Calculated properties

1. TaPt3 [P21/m]: AM05 formation enthalpy -0.7 eV per atom
2. MnP-type IrSi, on the r2SCAN structure: RPA formation enthalpy -0.6 eV per atom [experiment: formation enthalpy = -133.89 kJ/mol]
3. rock-salt ZrN [Fm-3m], on the r2SCAN structure: RPA (remark: from hcp Zr) formation enthalpy -1.9 eV per atom [experiment: formation enthalpy = -355.6 kJ/mol]
4. Cu2ZnSiS4 [Pmn21, No. 31]: r2SCAN meta-GGA formation enthalpy -0.7 eV per atom
5. ε-Cu3Sn [Cmcm]: OFR2 formation enthalpy 0.0 eV per atom [experiment: Cu3Sn (phase not stated): formation enthalpy = -8 kcal/mol (298 K)]
6. RbPSe6 [Pca21, No. 29]: vdW-DF-cx formation enthalpy -0.3 eV per atom
7. triclinic ZnMoO4: PBE0 formation enthalpy -1.8 eV per atom [experiment: formation enthalpy = -1139.7 kJ/mol]
8. tetragonal AgGaS2: MS2 formation enthalpy -0.5 eV per atom [experiment: formation enthalpy = -302.8 kJ/mol (298 K, EMF)]
9. monoclinic GeP: PBE0 (remark: it relaxed far from the starting structure) formation enthalpy 0.0 eV per atom [experiment: formation enthalpy = -25.12 kJ/mol (298 K, dissociation pressure)]
10. klockmannite CuSe [P63/mmc]: PET-OMATPES (a learned potential that was trained on r2SCAN), at its own relaxed structure and not DFT's formation enthalpy -0.2 eV per atom [experiment: formation enthalpy = -39.5 kJ/mol (α, 298.15 K, direct synthesis calorimetry)]
11. NaGe3P3 [Pmc21, No. 26]: rev-vdW-DF2 formation enthalpy -0.2 eV per atom
12. filled skutterudite CeFe4P12 [Im-3, No. 204]: HSE06+D3 formation enthalpy -0.6 eV per atom